r²SCAN run on cubic TiCaO3 (space group Pm-3m, No. 221) finished: K_0 = 195 GPa; vs experiment: TiCaO3 (Pnma): bulk modulus = 171 GPa (high-pressure diffraction)
r²SCAN run on B2 MnAu (remark: not the ground state) finished: K_0 = 122 GPa
SevenNet-0 (machine-learned potential) run on MoWO6 (space group P21/m, No. 11) finished: K_0 = 156 GPa
PET-MAD-S 1.6+D3(BJ) (machine-learned potential) run on Zn3MgS4 (space group P3m1, No. 156), on the lattice of CdZn3S4 finished: K_0 = 64 GPa
PET-OMat-S (machine-learned potential) run on ZrHf3N4 (space group Pm-3m, No. 221) finished: K_0 = 252 GPa
PBEsol run on Ru4GeSi3 (space group R3, No. 146) finished: K_0 = 222 GPa
PBE run on rock-salt TiN (space group Fm-3m, No. 225) finished: K_0 = 279 GPa; vs experiment: bulk modulus = 282 GPa (powder, radial X-ray diffraction in a diamond-anvil cell at 54.7 degrees)
GFN1-xTB (tight binding) run on bcc Nb finished: K_0 = 99 GPa; vs experiment: bulk modulus = 170.3 GPa (bcc)
MACE-MPA-0 (machine-learned potential) run on NiTaSi (space group F-43m, No. 216) finished: K_0 = 233 GPa
PET-OMAD-S (machine-learned potential) run on TaNb2CN2 (space group Immm) finished: K_0 = 291 GPa
MACE-MPA-0 (machine-learned potential) run on PbLi3 (space group Fm-3m, No. 225), on the lattice of Li3Ga finished: K_0 = 36 GPa
PBEsol run on LiCa2ReO6 (space group Fm-3m) finished: K_0 = 111 GPa
rVV10 run on CdI2-type HfSe2 finished: K_0 = 36 GPa
MACE-MPA-0 (machine-learned potential) run on Pd3Ni3Sb2 (space group I-4m2, No. 119) finished: K_0 = 141 GPa
r²SCAN+rVV10 run on fluorite-type NiSi2 finished: K_0 = 166 GPa
PW91 run on WZ InP finished: K_0 = 61 GPa; vs experiment: InP (F-43m): bulk modulus = 72.47 GPa
MACE-MPA-0 (machine-learned potential) run on SnPbCl4 (space group R-3m, No. 166) finished: K_0 = 39 GPa
PBE run on Cd3SeTe2 (space group Imm2) finished: K_0 = 38 GPa
PBEsol run on cubic perovskite KPbBr3 (space group Pm-3m) finished: K_0 = 22 GPa
r²SCAN run on AlB2-type YB2 (space group P6/mmm, No. 191) finished: K_0 = 167 GPa
MACE-MPA-0 (machine-learned potential) run on InTi3N4 (space group Pm-3m, No. 221) finished: K_0 = 250 GPa
MACE-MPA-0 (machine-learned potential) run on MnCoPt (space group P3m1) (remark: doubtful) finished: K_0 = 166 GPa
PBE run on AgCs2SbI6 (space group P4/mmm, No. 123) finished: K_0 = 14 GPa
LDA run on Na2TaNbO6 (space group P4/mmm) finished: K_0 = 213 GPa